According to r²SCAN, Al₆N₅P (P31m, no. 157) (-1.2% biaxial strain parallel to (0001)) has a volume of 11.5 Å³/atom.
At the GGA-PBEsol level, CdAl2SiN4 (I-42m) (at 10 GPa) shows a volume of 10.6 Å³/atom.
At the r²SCAN level, LiCd₂InTe₃Se (Cm, no. 8) shows a volume of 32.5 Å³/atom.
At the r²SCAN level, Ca₅AsP₇ (Cm, no. 8) shows a volume of 22.8 Å³/atom.
According to HSE06+D3(BJ), Ir₂SnGeSe₈ (P1̄, no. 2) has a volume of 21.0 Å³/atom.
At the GGA-PBEsol level, Y₄AgZn (P4/mmm, no. 123) shows a volume of 25.5 Å³/atom.
At the MS-B86bl level, HgCd₂ZnTe₄ (I4̄, no. 82) shows a volume of 33.7 Å³/atom.
According to r²SCAN, α-Sn (+4.5% biaxial strain parallel to (001)) has a volume of 37.0 Å³/atom. In experiments on unstrained Sn (Fd-3m), the volume is 34.19 Å³/atom (diffraction).